The (100) surface plane of tetragonal BaO2 (9.4 Å thin film) was studied in r²SCAN, where its electron affinity (EA) equals 1.55 eV.

Ba3Fe2O9Pb in P-3m1, no. 164 was studied in TM, where its density of states within about 0.4 eV of the Fermi energy equals 0.183 states/eV per atom, its spin polarization ratio near the Fermi energy equals 7.23 % and its largest local spin magnetic moment μ_spin equals 3.232 μ_B.

Within GGA-PBEsol, AlCuTi in Imma, no. 74 (remark: doubtful: it relaxed to a cell whose proportions differ from the given one's by over 8%) is found to have a density of states within about 0.4 eV of the Fermi energy of 0.864 states/eV per atom, a spin polarization ratio near the Fermi energy of -6.52 % and a largest local spin magnetic moment μ_spin of 0.703 μ_B.

Within SOGGA, a Ge_P center in F2NP in Cmc2_1, no. 36 (substitution level 1/8) is found to have a net magnetic moment of the simulation cell (spin only) of 1 μ_B and a largest local spin magnetic moment μ_spin of 0.428 μ_B.

A Ge_Al center in AlO4W in C2/m, no. 12 (substitution level 1/6) was studied in DD-RSH-CAM, where its theoretical HOMO-LUMO gap equals 1.781 eV, its net magnetic moment of the simulation cell (spin only) equals 1 μ_B and its largest local spin magnetic moment μ_spin equals 0.280 μ_B.

Within r²SCAN, V in Fd-3m, no. 227 is found to have a volume of 13.7 A^3/atom. In the lab, V (Im-3m) shows a volume of 13.94 Å³/atom (diffraction).

A Zn_Li center (next to 4 Li and 4 Ni) in InLi2Ni in F-43m, no. 216 (substitution level 1/16) was studied in r²SCAN, where its lattice constant a equals 6.150 angstrom, its average distance from the dopant site to its 8 nearest neighbors equals 2.610 angstrom and its relative change in volume per atom equals -0.366 %.

A C_N center (next to 5 Hf and 1 Zr) in Hf3N4Zr2 in C2/m, no. 12 (8.33% C doping) was studied in HSE, where its density of states within about 0.4 eV of the Fermi energy equals 0.320 states/eV per atom.

A He_i^× center in Bi5La8Si in I-4, no. 82 (relative to the pure elements, supercell of 28 atoms) was studied in BEEF-vdW (remark: doubtful: it includes the strain energy of another functional's geometry), where its energy of formation equals 1.06 eV.

Hf3CoGe2 in Pnma was studied in r²SCAN, where its lattice constant a equals 10.57 angstrom, its b-axis length equals 3.855 angstrom, its unit-cell parameter c equals 10.42 angstrom, its ρ equals 11.57 g/cc, its average nearest-neighbor distance equals 2.506 angstrom and its minimum nearest-neighbour distance equals 2.362 angstrom.

A Ni_La^× center (7-fold site) in La4Ni3Pb4 in R3, no. 146 (relative to the pure elements, supercell of 33 atoms) was studied in LDA (remark: doubtful: it includes the strain energy of another functional's geometry), where its energy of formation equals 1.60 eV.

Within HSE06+D3, a two-dimensional crystal of InS in R-3m, no. 166 (4-layer-thick film) is found to have an average nearest-neighbor distance of 2.517 angstrom, a distance between the outermost atomic planes of 30.10 angstrom and an average spacing between adjacent layers of 8.331 angstrom.